At the LDA level, Fe2ZrSi2 in #139 (remark: doubtful: it includes the strain energy of another functional's geometry) shows a formation enthalpy of -0.70 eV per atom.
At the LDA level, Ti3Nb3Au2 in R32 shows a DOS within ~0.2 eV of E_F of 0.668 states/eV per atom.
According to r2SCAN+D3(BJ), LiBi4Nb3O14 in #15 has a cell volume per atom of 13.5 Å³ per atom. Experimentally, it has a volume of 13.56 Å³/atom (293 K, diffraction).
According to r2SCAN+rVV10, RuI3 in #193 has a DOS within ~0.2 eV of E_F of 0.967 states/eV per atom.
At the HSE06+D3(BJ) level, C6H8Al2O4 in #2 (pressurized to 6 GPa) shows a calculated direct gap E_g,dir of 4.116 eV.
According to HSE06, NpRh2Ge2 in #139 (+1.5% (110) biaxial strain, out-of-plane dimension fixed) has a DOS within ~0.2 eV of E_F of 0.332 states/eV per atom, a spin polarisation near the Fermi level of 6.23 % and a maximum site-projected spin moment of 3.831 μB.
According to v2-sregTM, Hf2TlC MAX phase has a DOS within ~0.2 eV of E_F of 0.243 states/eV per atom.
According to LAK, Cd8SeS3Te4 in C2 has an electron effective mass m* of 0.13 m_0.
According to LDA, spinel Mg2GeO4 (at the lattice parameters of Mg2SiO4) has a calculated bandgap energy of 3.87 eV. As measured, Mg2GeO4 (spinel, Fd-3m) has an optical gap of 5.1 eV (film, spectroscopic ellipsometry).
At the HSE06+D3 level, Lu2S3 in #166 (-1% (0001) biaxial strain) shows a calculated direct gap E_g,dir of 3.567 eV, an orientationally averaged effective hole mass (harmonic average) of 0.749 m_0, a strain energy of 2.459 meV per atom and an average in-plane normal stress (+ tensile, − compressive) of -1.303 GPa.
According to HSE06, Sr2AgHgBi2 in #156 (+1.5% (0001) biaxial strain) has a calculated bandgap energy of 0.00 eV.
According to LDA, BaZn2As2 in #164 (-2% (0001) biaxial strain) has a cell volume per atom of 22.2 Å³ per atom. As measured, unstrained BaZn2As2 (Pnma) has a volume of 23.19 Å³/atom (diffraction).
According to HISS, NiPt in #10 (+1% axial strain in the [001] direction) has a calculated bandgap energy of 0.00 eV. Experimentally, unstrained Pt0.5Ni0.5 (alloy, disordered fcc, Fm-3m) has a band gap of 0 eV (a metal, no gap).
At the PBEsol+D3(BJ) level, Sb2Se2Te in R3m shows a cell volume per atom of 27.1 Å³ per atom. Experiment gives Sb2Se2Te (R3m) a volume of 28.79 Å³/atom (diffraction).
At the r2SCAN level, Ga2Sc3N5 in #12 (at the lattice parameters of Ga2Al3N5) shows a calculated bandgap energy of 1.24 eV.
According to r2SCAN, Rb2MoOCl5 in I4mm has a formation enthalpy of -1.84 eV per atom.
At the HSE06+D3 level, C4Cl4S3 in P-1 (at 2 GPa) shows a d_max from Cl to its first coordination shell of 2.030 Å and a ΔV/V of -15.59 %.
At the rVV10 level, C4H5N3O5 in #2 (-1.2% (001) biaxial strain) (remark: doubtful) shows an orientationally averaged effective hole mass (harmonic average) of 3.584 m_0.
At the PBEsol level, Y2MnCu4As3 in #115 shows a DOS within ~0.2 eV of E_F of 0.490 states/eV per atom, a spin polarisation near the Fermi level of -39.14 % and a maximum site-projected spin moment of 3.462 μB.
According to PBEsol, Zn3SnCd6S2Te8 in #1 has a formation enthalpy of -0.37 eV per atom.
According to r2SCAN+SOC, Ag8CuIn3 in #156 has a DOS within ~0.4 eV of E_F of 0.286 states/eV per atom.
According to LDA, CaMgHg2Al2 in P-3m1 (remark: doubtful: it includes the strain energy of another functional's geometry) has a formation enthalpy of -0.46 eV per atom.
According to LDA, Ta3Pd in #65 (pressurized to 12 GPa) has a DOS within ~0.2 eV of E_F of 0.864 states/eV per atom and a mean Fermi speed of 4.405 10⁵ m/s.
According to HSE06+D3, BiBr3 in #148 has a mass per unit volume of 4.982 g/cm3, a mean nearest-neighbour distance of 2.859 Å, a lattice parameter along the a axis of 7.226 Å, a unit-cell edge length c of 19.84 Å and an average Bi-site bond length (6 nearest neighbors) of 2.872 Å. When BiBr3 (P21/c) is measured, the density is 5720 kg/m³ (298 K).